lithium ruthenium fluoride LiRuF6 in P312, -1.2% biaxial strain in the (0001) plane by DD-RSH-CAM -> net spin moment 0.38 μB per atom
CuF3 in C2/m, -2.4% biaxial strain in the (001) plane by HSE06+D3(BJ) -> net spin moment 0.50 μB per atom
Mg5TiAl2 in C222 by DFT-HSE06 -> net spin moment 0.26 μB per atom
cerium nickel germanide CeNiGe3 in Fmm2 by DFT-HSE06 -> net spin moment 0.20 μB per atom
calcium cadmium copper oxide Ca4CdCuO6 in C2/m by v2-sregTM -> net spin moment 0.08 μB per atom
scandium vanadium zinc nitride Sc2VZnN in P4/mmm by DFT (LDA) -> net spin moment 0.21 μB per atom
RhAu in Fddd by PBEsol+SOC -> net spin moment 0.37 μB per atom
VH4O2BrCl in Cm by LDA+U (remark: not the ground state) -> net spin moment 0.33 μB per atom
Fe5Ni in P4/mmm, -1.5% uniaxial strain along [001] by DFT (LDA) (remark: not the ground state) -> net spin moment 2.15 μB per atom
rubidium ruthenium bromide Rb2RuBr6 in Fm-3m by DFT-r2SCAN -> net spin moment 0.22 μB per atom
iron niobium fluoride FeNbF6 in Fm-3m by DFT (LDA) -> net spin moment 0.38 μB per atom
Co3Ni2 intermetallic in C2/m by DFT (LDA) -> net spin moment 1.21 μB per atom; vs observed: Co0.6Ni0.4 (alloy, Fm-3m): saturation moment per atom 1.33 μB
CoNi5 in Cmmm, on the lattice of CoCu5 by vdW-DF2 -> net spin moment 0.82 μB per atom
iron gold fluoride FeAuF6 in R-3 by DFT-HSE06 -> net spin moment 0.38 μB per atom
Zr3Ir6Fe2Co intermetallic in C2/m by optB88-vdW -> net spin moment 0.29 μB per atom
Fe2MnCo5Al4 intermetallic in I4/mmm by r²SCAN+rVV10 -> net spin moment 1.24 μB per atom
ScMoFe4 intermetallic in F-43m by OFR2 (remark: doubtful) -> net spin moment 1.04 μB per atom
MnIn intermetallic in P6/mmm, -1% uniaxial strain along [11-20] by optB86b-vdW -> net spin moment 1.52 μB per atom
VMn3Ge2C2 in P3m1 by r²SCAN+rVV10 -> net spin moment 0.78 μB per atom
beryllium copper fluoride BeCuF4 in P21/c by MS2 -> net spin moment 0.17 μB per atom
LaCoNiAs2 in I-4m2, -3% uniaxial strain along [001] by rMS-RPBEl (remark: doubtful: it relaxed to a cell whose proportions differ from the given one's by over 8%) -> net spin moment 0.34 μB per atom
CoNi8 intermetallic in I4/mmm by DFT-PBEsol -> net spin moment 0.75 μB per atom
Ta3Ti2CN4 in P-6m2 by DFT-HSE06 -> net spin moment 0.13 μB per atom
Ti3Cu4 intermetallic in I4/mmm, +2% biaxial strain in the (001) plane by DFT-HSE06 -> net spin moment 0.07 μB per atom
Cu3Au-type VPt3 by DFT-HSE06 -> net spin moment 0.32 μB per atom; vs observed: saturation moment per atom 0.0253 μB (Cu3Au type, atomically ordered)
Fe3Ge in Fm-3m, +3% biaxial strain in the (110) plane, other dimensions held by r²SCAN+rVV10 -> net spin moment 1.90 μB per atom; vs observed: unstrained Fe3Ge (Fm-3m): saturation moment per atom 1.323 μB (saturation magnetisation)
Sn2V2CGe3 in Pmm2, on the lattice of Sn2Si2CGe3 by DFT-HSE06 (remark: doubtful: the cell isn't fully relaxed) -> net spin moment 0.47 μB per atom
manganese zinc telluride MnZn3Te4 in P-42m, -1.6% biaxial strain in the (110) plane by DFT-PBEsol -> net spin moment 0.00 μB per atom
Fe2Co3Sn intermetallic in P-3m1, on the lattice of Fe2Co3Ge by optB88-vdW -> net spin moment 1.57 μB per atom
Fe2IrZn in P4/mmm by BEEF-vdW -> net spin moment 1.52 μB per atom
TaCo2Al in Fm-3m, -2.25% biaxial strain in the (001) plane by r²SCAN+rVV10 -> net spin moment 0.50 μB per atom; vs observed: unstrained TaCo2Al (L2_1, Fm-3m): saturation moment per atom 0.375 μB
Zr4CuPd3Al4 intermetallic in P2/m by optB88-vdW (remark: doubtful: a missing or small moment may come from starting with too little spin, or none) -> net spin moment 0.00 μB per atom